First-principles data

crystal & space group & case & theory & remark & net magnetic moment μ [μ_B/atom] & experiment \\
\hline
Mn3O4 & I41/amd & -1.5% uniaxial strain along [001] & DFT (PBE) & not the ground state & 1.86 & unstrained Mn3O4 (spinel, I41/amd): saturation moment per atom 0.2643 μB (single crystal, magnetometry) \\
orthorhombic NiPtFeCr & Pmm2, #25 & +1.5% isotropic strain within the (100) plane & DFT (PBEsol) & - & 0.00 & - \\
CrSiTe3 & - & sheet & DFT (PBE) & - & 0.60 & - \\
rhombohedral Ni$_{3}$CrMg$_{6}$O$_{12}$ & R32, #155 & - & DFT (r2SCAN) & - & 0.04 & - \\
epsilon-triiron nitride & - & - & WC & - & 1.38 & saturation moment per atom 1.5 μB (ε) \\
monoclinic NiCoFe & P2/m, #10 & uniaxial strain ε = +0.8% along [001] & WC & - & 1.63 & unstrained Fe0.333Co0.333Ni0.333 (alloy, Fm-3m): saturation moment per atom 1.702 μB (5 K, SQUID magnetometry) \\
Ir4CoCu4Al7 & Cmm2 & - & DFT (r2SCAN) & - & 0.19 & - \\
cubic FeNi & Pm-3m, #221 & - & MS2 & - & 1.77 & FeNi (alloy, Fm-3m): saturation moment per atom 1.64 μB (magnetic induction) \\
Fe3Ir6GeSi2 & P-3m1 & - & DFT (PBEsol) & - & 0.87 & - \\
tetragonal V$_{2}$CO & P4/mmm, #123 & - & RPBE & not the ground state; doubtful & 0.21 & - \\
tetragonal ordered Sr$_{0.5}$Ca$_{0.5}$RuO$_{3}$ & I-42m, #121 & +1.2% isotropic strain within the (001) plane & DFT (PBE) & - & 0.37 & - \\
cubic praseodymium(III) nitride & Fm-3m, #225 & - & DFT (PBE) & - & 0.95 & - \\